{"compound": "iron hemiboride (Fe2B)", "space_group": "Fddd", "observed": "Fe2B (I4/mcm): volume = 9.24 Å³/atom (diffraction)", "method": "DFT-r2SCAN", "volume [Å³/atom]": 9.2}
{"compound": "Ca3Al2N4", "space_group": "C2/m", "observed": "Ca3Al2N4 (C2/c): volume = 13.42 Å³/atom (293 K, diffraction)", "method": "DFT-r2SCAN", "volume [Å³/atom]": 14.0}
{"compound": "RaCeMn2O5", "space_group": "P4/mmm", "method": "r2SCAN+U", "volume [Å³/atom]": 14.0}
{"compound": "Fe9Rh3B4", "space_group": "Pm", "method": "DFT-r2SCAN", "volume [Å³/atom]": 10.5}
{"compound": "La4CoZn2", "space_group": "P21/m", "method": "DFT-r2SCAN", "volume [Å³/atom]": 27.4}
{"compound": "Cu2RhTeO6", "space_group": "P-1", "method": "r2SCAN+U", "volume [Å³/atom]": 12.3}
{"compound": "rossite (CaV2O6·4H2O)", "observed": "volume = 10.13 Å³/atom (298 K, diffraction)", "method": "DFT-r2SCAN", "volume [Å³/atom]": 9.9}
{"compound": "AmMo2O7F", "space_group": "P2/c", "method": "DFT-r2SCAN", "volume [Å³/atom]": 15.5}
{"compound": "SrPdTl2", "space_group": "Cmcm", "observed": "volume = 25.20 Å³/atom (273 K, diffraction)", "method": "DFT-r2SCAN", "volume [Å³/atom]": 25.8}
{"compound": "LaCoGa4", "space_group": "Pmma", "method": "DFT-r2SCAN", "volume [Å³/atom]": 17.9}
{"compound": "iron distannide (FeSn2)", "space_group": "I4/mcm", "observed": "volume = 18.97 Å³/atom (diffraction)", "method": "DFT-r2SCAN", "volume [Å³/atom]": 19.2}
{"compound": "Pd6AuZn", "space_group": "C2/m", "method": "DFT-r2SCAN", "volume [Å³/atom]": 15.0}
{"compound": "Sc2IrAgGa4", "space_group": "Amm2", "method": "DFT-r2SCAN", "volume [Å³/atom]": 17.1}
{"compound": "BaPd2Ge2", "space_group": "P4/nmm", "method": "DFT-r2SCAN", "volume [Å³/atom]": 21.1}
{"compound": "Sr2MnGaO5", "space_group": "Fmmm", "observed": "Sr2MnGaO5 (Ima2): volume = 13.46 Å³/atom (diffraction)", "method": "r2SCAN+U", "volume [Å³/atom]": 13.4}
{"compound": "RbIrHCl6", "space_group": "Pm", "method": "r2SCAN+rVV10", "volume [Å³/atom]": 25.4}